DFT results

DFT-r2SCAN predicts that anti-CdCl2-type cesium monoxide in No. 166 has an a-axis lattice constant of 4.188 Å, a lattice parameter c of 20.28 Å, a ρ of 4.559 g/cm^3, a nearest-neighbor distance averaged over all atoms of 2.850 Å and a shortest interatomic distance involving Cs of 2.850 Å. In the lab, Cs2O (R-3m) shows a = 4.256, c = 18.99 Å (anti-CdCl2 type, single crystal, single-crystal X-ray diffraction) and a density of 4.65 g/cm³.
GFN1-xTB (tight binding) predicts that GaAlP2 in No. 115 ((001) in-plane biaxial strain of +1.5%, no out-of-plane cell relaxation) (remark: without LO-TO splitting) has an ω_max(Γ) of 376 cm-1.
DFT-r2SCAN predicts that tetragonal lead titanium oxide ((001) plane strained biaxially by -1%) has a calculated minimum direct band gap of 3.178 eV.
vdW-DF2 predicts that YGaN2 in No. 156 has a heat of formation of -1.1 eV atom⁻¹.
RPBE predicts that SrGeCO in No. 156 has a DOS within ~0.2 eV of EF of 0.966 states/eV per atom and a Fermi-surface average of vF of 1.958 10⁵ m/s.
SevenNet-0 (machine-learned potential) gives HfSnO4 in No. 123 a heat of formation of -2.5 eV atom⁻¹.
DFT-PBE gives W7Mo in C2/m (+1.6% uniaxial strain along [010], other dimensions held) a DOS within ~0.2 eV of EF of 0.484 states/eV per atom, an energy relative to the unstrained structure of 5.783 meV/atom and a uniaxial tensile stress (negative in compression) of 7.338 GPa.
DFT-PBE gives Mg3Zn2O5 in No. 12 (-1.5% uniaxial strain parallel to [001]) a me* of 0.29 m_e.
PET-OMat-S (machine-learned potential) gives rocksalt niobium(IV) carbide a V/N of 11 Å³ per atom. As measured, it has a volume of 11.16 Å³/atom (diffraction).
DFT-PBE predicts that Ba2Fe4P3As in Amm2 has a maximum local spin moment of 0.000 μ_B.
DFT-PBE predicts that CuPt-ordered GaAlAs2 in R3m (-0.75% uniaxial strain along [0001]) (remark: without LO-TO splitting) has an ω_max(Γ) of 354 cm-1.
DFT-PBE gives Ca3Cu2O4Cl2 in I4/mmm (+2.4% uniaxial strain along [001]) a V/N of 15 Å³ per atom.